Calculations on Mo2NbSi8W [Pmmm] with PBEsol yield a room-temperature resistivity of 23.4 μΩ·cm.
With HSEsol, we obtain for Br6Ga2Ra [R3] a theoretical minimum direct band gap of 4.138 eV.
Calculations on Ga5PAs4 [R3m] with optB88-vdW yield a theoretical E_gap of 0.50 eV. As measured, GaP0.2As0.8 (alloy, F-43m) has a band gap of 1.67 eV (polycrystal, 1e+17 carriers per cm³, 300 K, direct, electroreflectance).
Calculations on In3Zr [I4/mmm] ((001) biaxial strain, ε = +1.2%) with HSE06 (remark: without LO-TO splitting) yield a highest Γ-point phonon frequency of 175 1/cm.
With LDA, we obtain for AsNV2 [P63/mmc] a density of states within about 0.2 eV of the Fermi energy of 0.708 states/eV per atom.
With mTASK, we obtain for Ga4PAs3 [P-4m2] (on the lattice of Al4PAs3) a theoretical E_gap of 1.86 eV. In experiments on Ga4PAs3 (alloy, F-43m), the band gap is 1.72 eV (film, photoluminescence).
Calculations on C6PbSi5 [Pmm2] with TASK yield a directional harmonic mean hole mass ⟨1/mh*⟩⁻¹ of 0.647 m0.
Calculations on Sc6Co2NiPt3 [I4mm] with PBEsol yield a ΔEf of -0.81 eV per atom.
Calculations on Ge6S3Se2Te [C2/m] with PET-MAD-S 1.6 (machine-learned potential) yield a ΔEf of -0.14 eV per atom.
Calculations on Rb2PBr5 [I4mm] with PBEsol+D3(BJ) (remark: without LO-TO splitting) yield a highest Γ-point phonon frequency of 382 1/cm.
Calculations on KLuTe2 [R-3m] with HSE12s yield a theoretical E_gap of 2.06 eV.
With SevenNet-0 (machine-learned potential), we obtain for HfNiRhSn [F-43m] a lowest zone-center optical phonon frequency (negative if imaginary) of 39.63 1/cm.